{"formula": "Hf2TiS2Se4", "sg": "P3m1", "case": "biaxial ε∥ = -1.5%, (0001) plane", "xc": "r2SCAN+rVV10", "density of states within about 0.2 eV of the Fermi energy [states/eV per atom]": 0.090}
{"formula": "FrOsF6", "sg": "R-3m", "xc": "optB86b-vdW", "remark": "doubtful: it includes the strain energy of another functional's geometry", "ΔHf [eV atom⁻¹]": -2.19}
{"formula": "TiAg5", "sg": "P-62m", "xc": "PET-OMAD-S (machine-learned potential)", "min. optical phonon freq. at Γ (imag. as negative) [cm^-1]": 75.16}
{"formula": "ScNbRuFe", "sg": "F-43m", "xc": "MACE-MPA-0 (machine-learned potential)", "remark": "without LO-TO splitting", "highest phonon wavenumber at q = 0 (without LO–TO splitting) [cm^-1]": 270}
{"formula": "CoPtF6", "sg": "R-3", "case": "biaxial ε∥ = +1.6%, (10-10) plane", "xc": "hybrid DFT (HSE06)", "min. optical phonon freq. at Γ (imag. as negative) [cm^-1]": 115.8}
{"formula": "V2MoCr", "sg": "Fm-3m", "case": "+1.5% axial strain along [110] at fixed cross-section", "xc": "hybrid DFT (HSE06)", "calculated bandgap [eV]": 0.00}
{"formula": "ordered Cd0.5Hg0.5O", "sg": "R-3m", "xc": "PET-OMAD-S (machine-learned potential)", "average volume per atom [Å³/atom]": 16.3, "observed": "Cd0.5Hg0.5O (C2/m): volume = 15.04 Å³/atom (diffraction)"}
{"formula": "BaCa2Y", "sg": "P4/mmm", "xc": "MACE-MPA-0 (machine-learned potential)", "remark": "doubtful: it relaxed to a cell whose proportions differ from the given one's by over 8%", "Hill shear modulus [GPa]": 9.21, "E_Hill [GPa]": 23.68, "elastic tensor component C11 [GPa]": 30.27, "elastic tensor component C12 [GPa]": 6.78, "elastic tensor component C13 [GPa]": 17.10, "elastic tensor component C33 [GPa]": 23.47}
{"formula": "GeSbF5", "sg": "C2/c", "xc": "DFT (r2SCAN)", "average volume per atom [Å³/atom]": 18.0}
{"formula": "BaGe2", "sg": "I41/amd", "case": "using the BaSi2 cell parameters", "xc": "DFT (PBEsol)", "basal-plane resistivity due to electron-phonon scattering at room temperature [μΩ cm]": 70.97, "phonon resistivity ρph parallel to c at room temperature [μΩ cm]": 128.8, "electron-phonon coupling constant λ": 0.755, "conduction-electron mean free path at room temperature [nm]": 3.861}
{"formula": "K3ZnF6", "sg": "P-1", "case": "+3% biaxial strain in the (001) plane", "xc": "HSE03", "average volume per atom [Å³/atom]": 17.0}
{"formula": "GeCSi6", "sg": "Pm", "xc": "GFN1-xTB (tight binding)", "average volume per atom [Å³/atom]": 19.2}
{"formula": "Ti6PtAs2", "sg": "P-62m", "xc": "DFT (PBEsol)", "density of states within about 0.2 eV of the Fermi energy [states/eV per atom]": 0.754, "Hill shear modulus [GPa]": 78.45, "E_Hill [GPa]": 201.2, "elastic tensor component C11 [GPa]": 262.0, "elastic tensor component C12 [GPa]": 114.1, "elastic tensor component C13 [GPa]": 108.8}
{"formula": "HfTaPt10", "sg": "C2/m", "case": "biaxial ε∥ = -3%, (001) plane", "xc": "CHGNet 0.3.0 (machine-learned potential)", "min. optical phonon freq. at Γ (imag. as negative) [cm^-1]": 35.97}
{"formula": "NiAu3In8", "sg": "Pm-3m", "xc": "DFT (LDA)", "average volume per atom [Å³/atom]": 21.3}
{"formula": "Ge2SiC", "sg": "R3m", "xc": "hybrid DFT (HSE06)", "density of states within about 0.4 eV of the Fermi energy [states/eV per atom]": 0.054}